Compound  Symmetry  Case  Theory  Remark  Computed minimum vertical band gap [eV]  observed
3R-tungsten(IV) sulfide  R3m, no. 160  two-dimensional structure, 3L  rSCAN  -  1.875  bulk WS2 (3R, R3m): smallest direct gap 2.06 eV (77 K, A exciton transition energy, exciton binding not added)
yttrium sesquioxide (Y2O3)  R-3c, no. 167  (0001) face, 7.6 Å thick film  HSE06@PBE  -  4.367  bulk Y2O3 (Ia-3): band gap 5.7 eV
monoclinic germanium monophosphide  C2/m, no. 12  two-dimensional structure, 2L  PBE0@PBE  -  2.531  bulk GeP (C2/m): band gap 0.9 eV
cesium copper oxide CsCuO  Cmcm, no. 63  (100) face, 11.8 Å thick film  rev-vdW-DF2  -  0.545  -
cesium rubidium hydride CsRbH2  R-3m, no. 166  (11-20) face, 4.3 Å thick film  GGA-PBEsol  -  2.338  -
SiGe  R-3m, no. 166  -  GGA-PBE  -  0.809  -
CdI2-type magnesium dibromide  P-3m1, no. 164  two-dimensional structure, 2L  PBE+D3(BJ)  -  4.689  bulk MgBr2 (P-3m1): band gap 8.2 eV
B1 potassium fluoride  -  -  TPSS  -  6.516  band gap 11.0 eV
rutile germanium(IV) oxide(101) slab  P42/mnm, no. 136  9.7 Å thick film  HSE06@PBE  -  3.680  bulk GeO2 (rutile, P42/mnm): band gap 4.6 eV
cadmium zinc telluride Cd2ZnTe3  P3m1, no. 156  (11-20) face, 6.7 Å thick film  GGA-PBEsol  -  1.607  -
Ge2SSe  P21/m, no. 11  two-dimensional structure, 2L  GLLB-SC  -  2.255  bulk Ge2SSe (alloy, Pnma): smallest direct gap 1.38 eV (polarised absorption and photoreflectance)
tetragonal cesium hydrogen fluoride(100) slab  -  6.1 Å thick film  HSE06@PBE  -  8.387  -
hafnium tin oxide HfSnO4  P21/c, no. 14  -  r²SCAN  -  3.326  -
HfPtS2Se2  Imm2  (110) surface, 15.8 Å film  RPBE  -  0.397  -
titanium disulphide (TiS2)  P63/mmc, no. 194  two-dimensional structure, 3L  GGA-PBE  doubtful: the gap is so narrow that the bands may be crossed or inverted  0.774  -
gallium aluminum nitride GaAlN2  P3m1, no. 156  -  HSE06@PBE  -  4.101  -
zinc gallium sulfide (ZnGa2S4)  R-3m, no. 166  two-dimensional structure, 1-layer-thick film  PBE+D3(BJ)  -  1.356  -
β-InGaO3  -  -  PBE0@PBE  -  4.205  band gap 3.3 eV (β-Ga2O3 type, approximate)
orthorhombic bismuth(III) fluoride(100) slab  -  9.8 Å thick film  GLLB-SC  -  7.578  -
SiGeO4(100) slab  P-421m, no. 113  8.7 Å thick film  HSE06@PBE  -  4.605  -
yttrium scandium nitride YScN2  -  thin (110)-oriented layer, t_film ≈ 10 Å, surface ∥ parent {100}_cubic, outermost Y → Al  GGA-PBE  -  0.469  -
BiBr3  C2/m  sheet, 1 layer  rev-vdW-DF2  -  3.080  -
O3-type sodium cobalt oxide(11-20) slab  -  7.2 Å thick film  HSE06  -  2.423  -
titanium(IV) oxide (TiO2)  P3121, no. 152  -  SCAN  -  3.940  TiO2 (anatase, I41/amd): smallest direct gap 3.98 eV (experiment quoted from earlier work)